Computed values

PBEsol+SOC gives tetragonal YFe2GeSi (I4mm, tetragonal) a magnetization M of 0.06 μ_B/atom.
HSE06 predicts that monoclinic NbV2Al3 (C2/m, monoclinic) has an E_f of -0.34 eV/atom.
r2SCAN gives Zn4Si (Im-3m) a volume of 17.6 Å³ per atom.
PBEsol predicts that triclinic Ag4Al4S5O3 (P1, triclinic) has an E_f of -1.16 eV/atom.
r2SCAN gives ZrTi2CuN (P4/mmm) a volume of 14.6 Å³ per atom.
LDA predicts that Sn2Si3Ge3 (Cm) (remark: doubtful: the gap is so narrow that the bands may be inverted) has a hole effective mass (harmonic mean over directions) of 0.105 m₀.
PBEsol predicts that tetragonal BaSrPt (I4mm, tetragonal) has a mean density of states in a window of roughly ±0.2 eV centred on E_F of 0.634 states/eV per atom, a G_Hill of 11.96 GPa, a polycrystalline Young's modulus (Hill) of 31.09 GPa, an elastic constant C11 of 64.29 GPa, an elastic constant C12 of 14.62 GPa and an elastic constant C13 of 12.15 GPa.
CHGNet 0.3.0 (machine-learned potential) gives magnetite (Fe3O4) (Fd-3m) (at 10 GPa) (remark: without LO-TO splitting) an ω_max(Γ) of 620 cm-1. In experiments on Fe3O4 (cubic spinel (above Verwey transition), Fd-3m) at ambient pressure, the highest zone-centre phonon is 670 cm⁻¹ (single crystal, 150 K, polarized Raman scattering).
r2SCAN predicts that tetragonal HfAlSe (P4/nmm, tetragonal) has a mean density of states in a window of roughly ±0.2 eV centred on E_F of 0.392 states/eV per atom.
MS2 predicts that NbRh3Ga2 (P4/mmm) has a mean density of states in a window of roughly ±0.2 eV centred on E_F of 0.314 states/eV per atom.
optB88-vdW predicts that orthorhombic GePtO4 (Cmmm, orthorhombic) has a volume of 10.6 Å³ per atom.
r2SCAN predicts that wurtzite boron monophosphide (+1.6% strain applied along the [11-20] axis) has a strain energy per atom of 3.705 meV/atom and a longitudinal stress in uniaxial tension (+) or compression (−) of 6.458 GPa.
HSE06 predicts that KYTe2 (R3m) has a calculated electronic band gap of 2.10 eV.
PET-OMat-S (machine-learned potential) gives orthorhombic PdNi2 (Fmmm, orthorhombic) a maximum zone-centre vibrational frequency of the computational cell of 270.3 cm-1.
PBEsol gives hexagonal Rb2CdHgSb2 (P-6m2, hexagonal) a volume of 36.4 Å³ per atom.
PET-OMAD-S (machine-learned potential) gives BaCaW2O8 (I-4) a polycrystalline transverse sound velocity of 2.064 km s⁻¹ and a Debye temperature derived from elastic moduli of 281.1 K.